Computed values

Al₂NP in R3m, no. 160 was studied in PBE, where its lowest optical phonon frequency at Γ (imaginary shown as negative) equals 151.3 cm^-1.
Within PBE, a neutral B interstitial in L10 FePt in P4/mmm (under +1.6% of biaxial strain in the (001) plane, 32-atom cell) (remark: doubtful) is found to have a highest spin moment of any atom of 3.000 μB.
N_C⁰ in Ti₃CN₂ in P-3m1, no. 164 (supercell size: 24 atoms) was studied in PBE, where its electronic density of states near the Fermi level (within about 0.4 eV) equals 0.398 states/eV per atom.
Within PBEsol, Pᵢ⁰ in Ga₄P₃As in Amm2, no. 38 (supercell size: 32 atoms) (remark: doubtful) is found to have a calculated maximum bandgap in the neighbourhood of the Fermi energy of 0.245 eV. In experiments on GaP0.75As0.25 (alloy, F-43m), the band gap is 2.12 eV (300 K, indirect, single-crystal epitaxial film, optical measurement).
Within r2SCAN, a (010)-oriented surface of Al₂GeSiO₇ in Cm, no. 8 (11.8 Å thin film) is found to have an E_vac − E_CBM of 3.7 eV.
A (001)-oriented surface of beta-TaNO in P2₁/c, no. 14 (5.2 Å thin film) was studied in SevenNet-l3i5 (machine-learned potential), where its surface energy γ equals 1.2 J/m².
Sb_Ge in SnGe in P-3m1, no. 164 (1 out of 18) was studied in r2SCAN, where its electronic density of states near the Fermi level (within about 0.4 eV) equals 0.213 states/eV per atom.
Within LDA, InAlN₂ in Pmn2₁, no. 31 is found to have a bulk modulus of 172 GPa.
Oᵢ⁰ in Pd (supercell size: 27 atoms) was studied in PBEsol (remark: doubtful), where its electronic density of states near the Fermi level (within about 0.4 eV) equals 1.544 states/eV per atom.
Within LDA, V_Si⁰ (next to 1 Ge and 3 Si) in GeSi₃ in Cmcm, no. 63 (32-atom supercell, Si-rich conditions) (remark: doubtful: it includes the strain energy of another functional's geometry) is found to have a formation energy E_f of 3.3 eV.
Within HSE06, the (010) surface of GeSc2SeTe3 in Imm2 (8.8 Å film) is found to have a calculated electronic band gap of 1.2 eV.
Within LDA, a sheet of α-SnSe in Pnma (1 layer) is found to have an ionisation energy of 4.7 eV. When SnSe (orthorhombic (GeS-type, Pnma)) is measured, the ionisation energy is 4.92 eV ((100) face, XPS secondary cut-off).
Within HSE06@PBE, V_Se⁰ in WSeTe in P-3m1, no. 164 (supercell size: 24 atoms) is found to have a calculated maximum bandgap in the neighbourhood of the Fermi energy of 0.889 eV and a calculated HOMO-LUMO gap of 0.889 eV.
Zn substituting for In in InAlS3 in R32 (1 in 6) was studied in PBE, where its energy of substitution equals 1.1 eV.
Within MACE-MPA-0+D3(BJ) (machine-learned potential), V_S⁰ (site 1 of 2) in Ga₄TeSeS₂ in P3m1, no. 156 (supercell size: 32 atoms, reference: pure elements) is found to have a formation energy E_f of 3.1 eV.
HfZrC₂ in R-3m, no. 166 was studied in r2SCAN+rVV10 (remark: doubtful: the k-mesh, or the interpolation on it, may be too coarse), where its electronic density of states near the Fermi level (within about 0.4 eV) equals 0.079 states/eV per atom.
Sc_Nb⁰ in ScNbB₂ in Pmc2₁, no. 26 (supercell size: 32 atoms, reference: pure elements) was studied in LDA (remark: doubtful: it includes the strain energy of another functional's geometry), where its formation energy E_f equals 0.3 eV.
Within PBEsol, Fe₂CoPd in P4/mmm, no. 123 is found to have an a of 2.702 Å, a lattice constant c of 6.689 Å, a ρ of 9.422 g/cm3, an average nearest-neighbor distance of 2.486 Å and a smallest interatomic separation of 2.431 Å.
NiCoIrSi₆ in Imm2, no. 44 was studied in PBEsol, where its volume per atom equals 14 Å³ per atom.
Co_Fe⁰ (next to 4 B, 4 Co and 7 Fe) in Fe₃CoB₂ in Fmm2, no. 42 (supercell size: 36 atoms) was studied in PBE, where its electronic density of states near the Fermi level (within about 0.4 eV) equals 0.797 states/eV per atom, its spin polarisation in the vicinity of the Fermi level equals -22.57 %, its net spin magnetisation per cell equals 38.22 μB and its highest spin moment of any atom equals 2.000 μB.
A 2D form of Al₃GaTe₄ was studied in PBEsol, where its calculated electronic band gap equals 1.4 eV.
A 2D form of anti-litharge CuI (5L) was studied in GLLB-SC, where its harmonic mean of the directional hole effective masses equals 0.456 m0.
Within PET-MAD-S 1.6 (machine-learned potential), Si4Ge3C in P-43m is found to have a frequency of the highest optical mode at Γ in the computed cell of 585.2 cm^-1 and a mixing energy relative to SiGe and SiC in the F-43m structure of 264.3 meV atom⁻¹.
Within LDA, V_S⁰ (site 2 of 3) in Mo₂S₃Se in P3m1, no. 156 (supercell size: 24 atoms, reference: pure elements) is found to have a formation energy E_f of 3.7 eV.
Within optB88-vdW, a (001)-oriented surface of NaCl-type AlAs (13.1 Å thin film) is found to have an electron work function of 4.8 eV.
Within r2SCAN+rVV10, a (11-20)-oriented surface of YAuZn₄ in P6/mmm, no. 191 (4.4 Å thin film) (remark: doubtful) is found to have an electronic density of states near the Fermi level (within about 0.2 eV) of 0.585 states/eV per atom.
Ga₂CO in R3m, no. 160 was studied in PBEsol, where its electronic density of states near the Fermi level (within about 0.4 eV) equals 0.115 states/eV per atom.
Within PET-MAD-S 1.6 (machine-learned potential), a (010)-oriented surface of PtCu₃ in C2/m, no. 12 (8.1 Å thin film) is found to have a surface energy γ of 2.0 J/m².
Within PBE+D3, zinc-blende ZnS is found to have a volume per atom of 19 Å³ per atom. Experiment gives ZnS (F-43m) a volume of 19.84 Å³/atom (diffraction).
Within r2SCAN, a neutral Ge vacancy (site 3 of 5) in Ge5SiN8 in Pm (28-atom cell) (remark: doubtful) is found to have a highest spin moment of any atom of 0.635 μB.
A 2D form of Sn₂Ge₂S₄Te₃Se was studied in rev-vdW-DF2 (remark: doubtful: it includes the strain energy of another functional's geometry), where its E_form equals -0.1 eV/atom.
A (010)-oriented surface of Al₂InGa₃Sb₆ in Cm, no. 8 (19.7 Å thin film) was studied in HSE03, where its ionisation energy equals 4.9 eV.